Simulation summary

| Crystal | Symmetry | System | Functional | Remark | Result | expt. |
|---|---|---|---|---|---|---|
| Ga1 In1 P2 | Cmmm, orthorhombic | - | DFT-r2SCAN | - | ΔH$_f$ 0.32 eV/atom | - |
| Cl6 Cs1 Fe1 Mn1 | P312, trigonal | - | DFT-HSE06 | not the ground state | theoretical band-gap energy 2.36 eV | - |
| lanthanum niobate | I4$_1$/amd, tetragonal | - | WC | - | volume 16.4 Å^3/atom | LaNbO4 (C2/c): volume = 13.95 Å³/atom (diffraction) |
| Ag4Ga5Al | P4/mmm | - | DFT-PBEsol | - | volume 16.6 Å^3/atom | - |
| 1T-PdSe2 | P-3m1 | - | DFT-PBEsol | - | volume 19.2 Å^3/atom | PdSe2 (Pbca): volume = 21.20 Å³/atom (diffraction) |
| S3 Se1 W2 | Cm, monoclinic | under biaxial strain of +2.4% in the (100) plane | HSE06@PBE | - | theoretical direct gap E$_g$,dir 1.903 eV | - |
| F6 Ge1 K2 Mn1 | R-3, rhombohedral | magnetic ordering: UUD | DFT (LDA) | - | theoretical band-gap energy 1.87 eV | - |
| Hf1 N2 W1 | P-6, hexagonal | under biaxial strain of -1.6% in the (10-10) plane | DFT-r2SCAN | - | volume 11.3 Å^3/atom | - |
| Nb4GaC2As | P-6m2 | at 3 GPa | DFT-r2SCAN | - | volume 14.2 Å^3/atom | - |
| Si2Te3 | P-31m | +2.25% shear strain between [1-100] and [11-20] | DFT-HSE06 | - | density of electronic states g(E) within roughly 0.2 eV on either side of the Fermi level 0.306 states/eV per atom | - |
| Ti2Cu2Co2ZnAl | P-4m2 | on the lattice of Ti2Ir2Co2ZnAl | DFT-PBEsol | - | density of electronic states g(E) within roughly 0.2 eV on either side of the Fermi level 0.943 states/eV per atom; G$_H$ 53.31 GPa; Young's modulus (Voigt–Reuss–Hill average) 141.9 GPa; C11 232.8 GPa; C12 64.45 GPa; C13 122.0 GPa | - |
| Hg1 Mg1 S3 Zn1 | P3m1, trigonal | - | PET-MAD-S 1.6+D3(BJ) (machine-learned potential) | - | volume 22.3 Å^3/atom | - |
| Ba2 Ir1 Se6 Sr1 | Fm-3m, cubic | - | BLYP | - | density of electronic states g(E) within roughly 0.2 eV on either side of the Fermi level 1.397 states/eV per atom | - |
| Ca1 Lu2 O6 Zr1 | R3, rhombohedral | - | GAM | - | volume 14.2 Å^3/atom | - |
| Cd3 Hg1 S4 | Amm2, orthorhombic | - | DFT (LDA) | - | electron effective mass 0.10 mₑ | - |
| Nb5 Pt1 | C2/m, monoclinic | - | DFT-r2SCAN | - | density of electronic states g(E) within roughly 0.2 eV on either side of the Fermi level 0.758 states/eV per atom; G$_H$ 63.36 GPa; Young's modulus (Voigt–Reuss–Hill average) 171.9 GPa; polycrystalline Poisson's ratio ν (Hill average) 0.356; longitudinal wave velocity of the polycrystalline aggregate 5.221 km/s; transverse wave speed c$_T$ in a polycrystalline solid 2.465 km/s | - |